DFT results

Calculations on Ni3As2Te2 (No. 12) with DFT-r2SCAN yield a volumetric mass density of 7.817 g/cc, an average nearest-neighbor distance ⟨dNN⟩ of 2.454 Å, a lattice constant a of 11.78 Å, a b-axis length of 3.722 Å, a cell length c of 6.563 Å and a β angle of the conventional unit cell of 120.9 degrees.

With HSE06+D3, we obtain for SbICl6 (P-421m) a volumetric mass density of 2.759 g/cc, an average nearest-neighbor distance ⟨dNN⟩ of 2.360 Å, a lattice constant a of 9.734 Å, a cell length c of 5.861 Å and a ⟨dNN⟩ (Sb site, 4-fold coordination) of 2.252 Å.

With HSE06+D3, we obtain for SnS2 (P21/c) a volumetric mass density of 3.447 g/cc, an average nearest-neighbor distance ⟨dNN⟩ of 2.399 Å, a lattice constant a of 6.343 Å, a b-axis length of 8.828 Å, a cell length c of 6.398 Å and a β angle of the conventional unit cell of 100.5 degrees. When SnS2 (hexagonal, P-3m1) is measured, the density is 4.5 g/cm³.

Calculations on ScSiNO2 (No. 74) with DFT-HSE06 yield a volumetric mass density of 4.492 g/cc, an average nearest-neighbor distance ⟨dNN⟩ of 1.861 Å, a lattice constant a of 4.936 Å, a b-axis length of 7.103 Å, a cell length c of 5.021 Å and a ⟨dNN⟩ (Sc site, 5-fold coordination) of 2.199 Å.

Calculations on C20H12Cl2N4O4 (No. 9) with rVV10 yield a volumetric mass density of 1.666 g/cc, an average nearest-neighbor distance ⟨dNN⟩ of 1.202 Å, a lattice constant a of 10.62 Å, a b-axis length of 9.313 Å, a cell length c of 18.07 Å and a β angle of the conventional unit cell of 98.60 degrees. When it is measured, a = 11.26, b = 9.261, c = 18.389 Å (single crystal, 293 K, single-crystal diffraction, on the paper's own axes).

Calculations on SrNi2Sn2 (No. 139) with DFT-r2SCAN yield a volumetric mass density of 6.832 g/cc, an average nearest-neighbor distance ⟨dNN⟩ of 2.713 Å, a lattice constant a of 4.462 Å, a cell length c of 10.80 Å and a ⟨dNN⟩ (Sn site, 4-fold coordination) of 2.515 Å.

Calculations on Ga3In4As4Sb3 (R3m) with DFT-r2SCAN yield a volumetric mass density of 5.519 g/cc, an average nearest-neighbor distance ⟨dNN⟩ of 2.567 Å, a lattice constant a of 4.329 Å, a cell length c of 74.17 Å and a ⟨dNN⟩ (In site, 4-fold coordination) of 2.685 Å.

With DFT-HSE06, we obtain for CaO2 (No. 205) a volumetric mass density of 2.991 g/cc, an average nearest-neighbor distance ⟨dNN⟩ of 1.772 Å, a lattice constant a of 5.429 Å and a ⟨dNN⟩ (Ca site, 6-fold coordination) of 2.367 Å. In the lab, CaO2 (I4/mmm) shows a density of 3.23 g/cm³.

Calculations on ZnZrO3 (R3c) with DFT-PBEsol yield a volumetric mass density of 5.851 g/cc, an average nearest-neighbor distance ⟨dNN⟩ of 2.012 Å, a lattice constant a of 5.293 Å, a cell length c of 14.36 Å and a ⟨dNN⟩ (Zr site, 3-fold coordination) of 2.050 Å.

Calculations on In3TlAl2Sb6 (No. 25) with DFT-r2SCAN yield a volumetric mass density of 5.509 g/cc, an average nearest-neighbor distance ⟨dNN⟩ of 2.750 Å, a lattice constant a of 4.557 Å, a b-axis length of 13.70 Å, a cell length c of 6.440 Å and a ⟨dNN⟩ (Tl site, 4-fold coordination) of 2.875 Å.

With DFT-r2SCAN, we obtain for Sc6ZnSe2 (No. 189) a volumetric mass density of 4.482 g/cc, an average nearest-neighbor distance ⟨dNN⟩ of 2.812 Å, a lattice constant a of 7.512 Å, a cell length c of 3.738 Å and a ⟨dNN⟩ (Se site, 9-fold coordination) of 2.913 Å.

With DFT-HSE06, we obtain for ordered Ba0.5Sr0.5AlF5 (No. 5) a volumetric mass density of 3.561 g/cc, an average nearest-neighbor distance ⟨dNN⟩ of 1.898 Å, a lattice constant a of 9.213 Å, a b-axis length of 6.772 Å, a cell length c of 7.678 Å and a β angle of the conventional unit cell of 114.1 degrees.

With DFT-r2SCAN, we obtain for ordered CdGe0.5Si0.5N2 (No. 121) a volumetric mass density of 6.368 g/cc, an average nearest-neighbor distance ⟨dNN⟩ of 1.902 Å, a lattice constant a of 4.386 Å, a cell length c of 10.34 Å and a ⟨dNN⟩ (Cd site, 4-fold coordination) of 2.239 Å.

With DFT-PBEsol, we obtain for FePt2Cd (No. 123) a volumetric mass density of 15.39 g/cc, an average nearest-neighbor distance ⟨dNN⟩ of 2.667 Å, a lattice constant a of 2.831 Å, a cell length c of 7.517 Å and a ⟨dNN⟩ (Cd site, 12-fold coordination) of 2.867 Å.

With DFT-r2SCAN, we obtain for Ag2HgSnS2Se2 (No. 1) (P1 ordering, 50% unlike pairs) a volumetric mass density of 5.936 g/cc, an average nearest-neighbor distance ⟨dNN⟩ of 2.492 Å, a lattice constant a of 7.404 Å, a b-axis length of 8.349 Å and a cell length c of 11.09 Å.

Calculations on Pt3Nb2S8 (No. 164) with r²SCAN+D3(BJ) yield a volumetric mass density of 5.316 g/cc, an average nearest-neighbor distance ⟨dNN⟩ of 2.286 Å, a lattice constant a of 7.224 Å, a cell length c of 7.102 Å and a ⟨dNN⟩ (Pt site, 4-fold coordination) of 2.371 Å.

With DFT-PBEsol, we obtain for IrNiCu3Al5 (No. 99) a volumetric mass density of 7.512 g/cc, an average nearest-neighbor distance ⟨dNN⟩ of 2.536 Å, a lattice constant a of 2.953 Å, a cell length c of 14.62 Å and a ⟨dNN⟩ (Ir site, 8-fold coordination) of 2.582 Å.

Calculations on Mn3CoGa4 (No. 123) with DFT-PBEsol yield a volumetric mass density of 8.371 g/cc, an average nearest-neighbor distance ⟨dNN⟩ of 2.542 Å, a lattice constant a of 2.709 Å, a cell length c of 13.58 Å and a mean radius of the first coordination shell around the gallium site of 2.629 Å.

Calculations on Hf3TeS5 (No. 157) with r²SCAN+D3(BJ) yield a volumetric mass density of 6.268 g/cc, an average nearest-neighbor distance ⟨dNN⟩ of 2.564 Å, a lattice constant a of 6.364 Å, a cell length c of 6.220 Å and a ⟨dNN⟩ (Hf site, 6-fold coordination) of 2.592 Å.

Calculations on Rh10HfGe5 (No. 6) with DFT-r2SCAN yield a volumetric mass density of 11.36 g/cc, an average nearest-neighbor distance ⟨dNN⟩ of 2.472 Å, a lattice constant a of 5.488 Å, a b-axis length of 4.016 Å, a cell length c of 10.44 Å and a β angle of the conventional unit cell of 93.55 degrees.

With DFT-r2SCAN, we obtain for B2 ScCu a volumetric mass density of 5.292 g/cc, an average nearest-neighbor distance ⟨dNN⟩ of 2.807 Å, a lattice constant a of 3.241 Å and a ⟨dNN⟩ (Cu site, 8-fold coordination) of 2.807 Å. Experimentally, it has a = 3.257 Å (experimental lattice constant quoted from earlier work).

With DFT-PBEsol, we obtain for Sc4Mn4PbSi3 (No. 107) (antiferromagnetic order between adjacent (101) planes) (remark: doubtful: the cells may differ in a second way, such as a distortion that only some of them made, so their differences needn't come from the stated change) a volumetric mass density of 5.869 g/cc and an average nearest-neighbor distance ⟨dNN⟩ of 2.431 Å.

Calculations on Sc4Sb2PS (No. 123) with DFT-r2SCAN yield a volumetric mass density of 4.579 g/cc, an average nearest-neighbor distance ⟨dNN⟩ of 2.803 Å, a lattice constant a of 5.606 Å, a cell length c of 5.613 Å and a ⟨dNN⟩ (S site, 6-fold coordination) of 2.804 Å.

With DFT-r2SCAN, we obtain for TiV2AlC2 (No. 194) a volumetric mass density of 4.906 g/cc, an average nearest-neighbor distance ⟨dNN⟩ of 2.149 Å, a lattice constant a of 2.948 Å, a cell length c of 18.05 Å and a ⟨dNN⟩ (V site, 3-fold coordination) of 2.002 Å.

With DFT-PBEsol, we obtain for ordered Ga2Se0.5Te2.5 (No. 44) a volumetric mass density of 6.593 g/cc, an average nearest-neighbor distance ⟨dNN⟩ of 2.834 Å, a lattice constant a of 4.043 Å, a b-axis length of 5.936 Å, a cell length c of 20.90 Å and a ⟨dNN⟩ (Ga site, 6-fold coordination) of 2.897 Å.

With DFT-PBEsol, we obtain for Cs2ThCl6 (Fm-3m) a volumetric mass density of 3.861 g/cc, an average nearest-neighbor distance ⟨dNN⟩ of 2.910 Å, a lattice constant a of 10.69 Å and a ⟨dNN⟩ (Th site, 6-fold coordination) of 2.661 Å.

Calculations on NiAl4 (No. 87) with DFT-PBEsol yield a volumetric mass density of 3.859 g/cc, an average nearest-neighbor distance ⟨dNN⟩ of 2.672 Å, a lattice constant a of 6.112 Å, a cell length c of 3.838 Å and a ⟨dNN⟩ (Ni site, 12-fold coordination) of 2.713 Å.

Calculations on ordered Zn0.25Cd0.75Te (No. 221) with DFT-r2SCAN yield a volumetric mass density of 6.985 g/cc, an average nearest-neighbor distance ⟨dNN⟩ of 3.005 Å, a lattice constant a of 6.010 Å and a ⟨dNN⟩ (Zn site, 6-fold coordination) of 3.005 Å.

Calculations on PbCdSn2Se4 (No. 66) with DFT-PBEsol yield a volumetric mass density of 6.995 g/cc, an average nearest-neighbor distance ⟨dNN⟩ of 2.887 Å, a lattice constant a of 8.394 Å, a b-axis length of 11.76 Å and a cell length c of 8.398 Å.

Calculations on SnTe2 (P21/c) with r²SCAN+D3(BJ) yield a volumetric mass density of 5.585 g/cc, an average nearest-neighbor distance ⟨dNN⟩ of 2.777 Å, a lattice constant a of 7.306 Å, a b-axis length of 8.733 Å, a cell length c of 7.315 Å and a β angle of the conventional unit cell of 107.7 degrees.

Calculations on MnZn4Cd2 (No. 139) with DFT-r2SCAN (remark: not the ground state) yield a volumetric mass density of 7.337 g/cc, an average nearest-neighbor distance ⟨dNN⟩ of 2.747 Å, a lattice constant a of 5.494 Å, a cell length c of 8.119 Å and a ⟨dNN⟩ (Mn site, 12-fold coordination) of 2.788 Å.

Calculations on RbIn3I4 (No. 65) with DFT-HSE06 yield a volumetric mass density of 4.267 g/cc, an average nearest-neighbor distance ⟨dNN⟩ of 3.543 Å, a lattice constant a of 10.12 Å, a b-axis length of 14.29 Å, a cell length c of 5.049 Å and a ⟨dNN⟩ (In site, 6-fold coordination) of 3.553 Å.